compound, symmetry, system, theory, remark, result, measured
tetragonal Li2HgTe2, I4/mmm, -, rMGGAC, -, strong-absorption edge at α = 10 × 10⁴ cm⁻¹ 2.947 eV; reflectivity at 589 nm 20.89 %; refractive index n (λ = 589 nm) 2.678; extinction coefficient κ (λ = 589 nm) 0.109; refractive index n (λ = 193 nm) 1.530; extinction coefficient κ (λ = 193 nm) 2.099, -
orthorhombic SnMoGe2, Pmc21, -, DFT-HSE06, without LO-TO splitting, top zone-centre optical mode 285 cm^-1, -
GaAl6As7, I-4m2, -, PET-OMat-S (machine-learned potential), -, "lowest zone-center optical phonon frequency (negative if imaginary) 52.63 cm^-1; average lattice thermal conductivity at 300 K 39.75 W/(m K); 300 K lattice thermal conductivity (LTC) transverse to the c axis 46.41 W/(m K); κ_l,avg (300 K, no isotope scattering) 39.97 W/(m K)", -
cubic Co4N, Pm-3m, (111)-plane biaxial strain: +3%, SevenNet-0 (machine-learned potential), -, volume per atom 11 A^3/atom, -
orthorhombic SiO2, Ibam, -, DFT-r2SCAN, without LO-TO splitting, top zone-centre optical mode 1230 cm^-1, "SiO2 (rutile (stishovite), P42/mnm): highest zone-centre phonon 967 cm⁻¹ (Raman scattering)"
KH, R3m, -, TPSS, -, volume per atom 23 A^3/atom, KH (Fm-3m): volume 23.15 Å³/atom (diffraction)
monoclinic Sb2Ga2S5Se, C2, -, DFT-HSE06, -, volume per atom 27 A^3/atom, -
Pb2Cd2S3Se, R-3m, +3.6% shear strain between [1-100] and [0001], DFT-r2SCAN, without LO-TO splitting, top zone-centre optical mode 253 cm^-1, -
trigonal Sn2SiS3Se3, P3m1, using the Sn2GeS3Se3 cell parameters, r2SCAN+D3(BJ)-ATM, -, "calculated direct gap E_g,dir 1.320 eV", -
monoclinic Cs2NaTaTeSe3, Cm, -, DFT-r2SCAN, -, ε_∞ (isotropic average) 4.104; long-wavelength refractive index n_∞ averaged over polarisation directions 2.026, -
trigonal Cu2Ga3, P-3m1, "+2.25% strain along [0001], no Poisson relaxation", DFT-PBEsol, -, "D(E) averaged from about 0.2 eV below to about 0.2 eV above E_F 0.371 states/eV per atom; energy relative to the unstrained structure 3.635 meV atom⁻¹; uniaxial stress (+ tensile, − compressive) 3.119 GPa", -
NiAs-type TiS, -, -, HSEsol, -, D(E) averaged from about 0.2 eV below to about 0.2 eV above E_F 0.336 states/eV per atom; mean Fermi velocity ⟨v_F⟩ 3.294 10⁵ m/s, -
orthorhombic Y2ScInN4, Cmmm, -, DFT-PBEsol, -, m_e* 0.25 mₑ, -
ZnRuGa, Cmcm, -, DFT-PBEsol, -, v_L (polycrystal) 4.954 km s⁻¹; transverse acoustic velocity v_T in polycrystalline form 2.387 km s⁻¹; elastic Debye temperature θ_D 334.1 K, -
beta-WB, Cmcm, -, DFT-PBEsol, -, compression modulus 361 GPa, "WB (I41/amd): bulk modulus 381 GPa (powder, radial X-ray diffraction in a diamond anvil cell to 36 GPa)"
orthorhombic ordered In0.2Al0.8P, Imm2, -, MACE-MPA-0 (machine-learned potential), -, volume per atom 22 A^3/atom, -
Ta3Ti2CN4, P-6m2, -, r2SCAN-L, -, D(E) averaged from about 0.2 eV below to about 0.2 eV above E_F 0.350 states/eV per atom; spin polarization near the Fermi level 44.85 %; largest single-site spin moment (m_max) 0.497 μ_B, -
tetragonal NaTiSe2, I-4m2, -, RPA@PBEsol, doubtful: it includes the strain energy of another functional's geometry, formation energy per atom -1.1 eV per atom, -
hexagonal NaBeAs, P63/mmc, -, DFT-HSE06, doubtful: it includes the strain energy of another functional's geometry, formation energy per atom -0.5 eV per atom, -
orthorhombic Fe2Co2NiPt3, Fmmm, -, PET-OMat-S (machine-learned potential), -, volume per atom 13 A^3/atom, -
hexagonal CoSnO2, P63/mmc, using the CrSnO2 cell parameters, DFT-PBEsol, -, D(E) averaged from about 0.2 eV below to about 0.2 eV above E_F 0.210 states/eV per atom, -
SnCd4Se5, I-4, -, B3LYP, -, "calculated direct gap E_g,dir 2.514 eV", -
hexagonal MoN2, P63/mmc, +1.6% uniaxial strain parallel to [1-100], DFT-r2SCAN, -, cell parameter a 2.947 Å; c-axis lattice parameter 7.708 Å; density ρ 7.175 g/cm^3; mean nearest-neighbour (NN) spacing 1.618 Å; shortest N–neighbor distance in the first coordination shell 1.382 Å; longest N–neighbour distance in the first coordination sphere 1.382 Å, -
rhombohedral Ti2AuC, R-3m, -, DFT-PBEsol, -, lowest zone-center optical phonon frequency (negative if imaginary) 90.87 cm^-1; e-ph resistivity at 300 K (I ∥ ab) 34.65 uOhm cm; phonon-limited resistivity along the c axis at 300 K 86.44 uOhm cm; λ 0.661; mean free path of electrons at 300 K 2.947 nm, -
orthorhombic Ba2GeSe4, Ama2, (001)-plane biaxial strain: -0.8%, DFT-HSE06, -, "calculated direct gap E_g,dir 2.889 eV", -
tetragonal Ti2HfBi, P4/mmm, using the Ti2TaBi cell parameters, DFT-HSE06, without LO-TO splitting, top zone-centre optical mode 247 cm^-1, -
hexagonal TaNb5N6, P-6, -, PET-OMat-S (machine-learned potential), -, transverse acoustic velocity v_T in polycrystalline form 4.317 km s⁻¹; elastic Debye temperature θ_D 629.8 K, -
rhombohedral ordered Mg0.5Zn0.5O, R3m, (0001)-plane biaxial strain: +2%, DFT-PBEsol, doubtful, hole effective mass (harmonic mean over directions) 0.668 mₑ, -
trigonal ZnYAl4, P-3m1, -, DFT-PBEsol, -, volume per atom 18 A^3/atom, -
Bi6O8S, R-3, -, AM05, -, m_e* 0.41 mₑ, -
tetragonal Hf2Si, I4/mcm, -1% uniaxial strain parallel to [110], r2SCAN+SOC, -, volume per atom 18 A^3/atom, -
rhombohedral Sn3Ge4S3Se4, R3m, -, BLYP, doubtful: it relaxed to a cell whose proportions differ from the given one's by over 8%, volume per atom 28 A^3/atom, -